When trigonal LaGeBr (P-3m1) is calculated with r2SCAN+rVV10, the average volume per atom is 29.2 Å³/atom. We ran r2SCAN+rVV10 on O3-potassium chromite and found that its average volume per atom is 11.8 Å³/atom. When KCrO2 (R-3m) is measured, the volume is 11.97 Å³/atom (diffraction). We ran r2SCAN+rVV10 on tetragonal Cs4Si5P4S6 (I-4) and found that its average volume per atom is 27.8 Å³/atom. We ran GGA-PBE on TaReTe (P4/nmm) (no spin) and found that its average volume per atom is 22.9 Å³/atom. We ran r²SCAN on orthorhombic SrPd (Cmcm) and found that its average volume per atom is 27.1 Å³/atom. When marcasite sodium hyperoxide is calculated with r²SCAN, the average volume per atom is 13.2 Å³/atom. Experimentally, it has a volume of 13.53 Å³/atom (diffraction). We ran GGA-PBE on tetragonal NaNbF6 (sodium hexafluoroniobate(V)) (P4_2nm) and found that its average volume per atom is 18.1 Å³/atom. We ran GGA-PBE on La2ZnTiO6 (P21/c) and found that its average volume per atom is 12.7 Å³/atom. As measured, it has a volume of 12.33 Å³/atom (diffraction). We ran r2SCAN+D4 on Si4HBr (P2/m) and found that its average volume per atom is 21.9 Å³/atom. When Cs3NiCl5 (P63/mcm) is calculated with r2SCAN+U, the average volume per atom is 31.6 Å³/atom. We ran GGA-PBE on cubic Mg2NiSn (F-43m) and found that its average volume per atom is 17.9 Å³/atom. We ran r²SCAN on Cs2InBi (Pbcm) and found that its average volume per atom is 45.5 Å³/atom. We ran GGA-PBE on YbTe (P63/mmc) and found that its average volume per atom is 31.6 Å³/atom. As measured, YbTe (Fm-3m) has a volume of 32.31 Å³/atom (diffraction). When Cs2MnCrS4 (C2) is calculated with r2SCAN+rVV10, the average volume per atom is 29.7 Å³/atom. When monoclinic NaLi(BF4)2 (C2/m) is calculated with GGA-PBE, the average volume per atom is 12.3 Å³/atom. When orthorhombic NbFeGa (Cmcm) is calculated with r²SCAN, the average volume per atom is 14.4 Å³/atom.